B1WC predicts that tetragonal Zn<sub>2</sub>MgO<sub>3</sub> (space group I4/mmm, #139) ((001) plane strained biaxially by +1.6%) has a calculated minimum direct band gap of 4.023 eV. Experiment gives Zn2MgO3 (alloy, P63mc) a band gap of 3.99 eV (film, optical transmission). r2SCAN predicts that orthorhombic AlZnMg<sub>6</sub> (space group Amm2, #38) has an electrical resistivity at 300 K of 11 μΩ cm. PET-OMat-S (machine-learned potential) gives cubic HgKLiTe (space group F-43m, #216) a frequency of the lowest Γ-point optical mode (negative values denote imaginary frequencies) of 43.84 1/cm. vdW-DF2 gives orthorhombic VNbO<sub>5</sub> (space group Pnma, #62) a calculated minimum direct band gap of 2.055 eV. PET-MAD-S 1.6+D3(BJ) (machine-learned potential) gives cubic AuLuBa<sub>2</sub>O<sub>6</sub> (space group Fm-3m, #225) a V/N of 14 Å^3/atom. r2SCAN+SOC predicts that hexagonal AlTi<sub>6</sub>Si (space group P-6m2, #187) has an E<sub>f</sub> of -0.4 eV/atom. r2SCAN predicts that trigonal AlGaBP<sub>3</sub> (space group P3m1, #156) has a frequency of the lowest Γ-point optical mode (negative values denote imaginary frequencies) of 90.61 1/cm, a κ<sub>l</sub>,avg (300 K) of 26.54 W/(m·K), a κ<sub>ph</sub>(300 K) perpendicular to the c axis of 28.21 W/(m·K), a lattice thermal conductivity κ<sub>L</sub> along c at 300 K of 23.20 W/(m·K) and an isotropic average of the lattice thermal conductivity tensor at 300 K in the absence of isotopic disorder of 27.21 W/(m·K). PET-OMAD-S (machine-learned potential) gives orthorhombic InSc<sub>2</sub>YN<sub>4</sub> (space group Cmmm, #65) an E<sub>f</sub> of -1.4 eV/atom.